Formula; Space group; System; Functional; Remark; Result
LiInSi2O6; C2/c; -; HSE; -; net magnetic moment 0.00 μB/atom
Hf2Ni4Cu3; C2/m; -; r²SCAN; -; formation energy -0.32 eV/atom
rhombohedral ZnAlPS; R3m; Ge_S defect; the study of a defect (r2SCAN, against HSE06's band edges, with one trapped carrier's self-interaction removed); -; defect's formation energy in mid-gap, under the growth that favours it 2.34 eV
tetragonal AgUF₆; P4₂/mcm; -; r2SCAN+rVV10; -; "density 6.17 g/cm³; energy above competing phases -46 meV/atom; cohesive energy 4.98 eV/atom"
Co7NiSi16; Fm-3m; -; r²SCAN; -; "shear modulus 82 GPa; Young's modulus 217 GPa"
tetragonal Pr₂BiN; P4/nmm; -; r²SCAN; 4f moments left out; net magnetic moment 0.00 μB/atom
Y5HfN6; C2/m; -; r2SCAN+rVV10; -; formation energy -2.06 eV/atom
wurtzite zinc telluride; -; (11-20) slab; the study of adsorption in HSE06+D4 (starting from r2SCAN's structures); -; adsorption energy of CO by HSE06+D4 -0.33 eV
rhombohedral strontium hafnate; R-3; -; an estimate of Ce³⁺'s light (PBEsol ΔSCF and a learned potential's force constants); -; "estimated Stokes shift of Ce³⁺ 0.33 eV; estimated width of each of Ce³⁺'s two emission bands at 300 K 228 meV"
cubic BaCuGa; P2₁3; -; r²SCAN; -; "density 5.84 g/cm³; energy above competing phases -11 meV/atom; cohesive energy 3.26 eV/atom; states at Fermi level 0.24 per eV per atom"
rhombohedral Cr₁₅Ta₁₆TeO₈₈; R3m; -; r2SCAN+rVV10; -; volume 14.1 Å³/atom
orthorhombic Cs₂Cd₃Te₄; Ibam; neutral Va_Te defect, Te-rich; r2SCAN+rVV10; -; formation energy 2.23 eV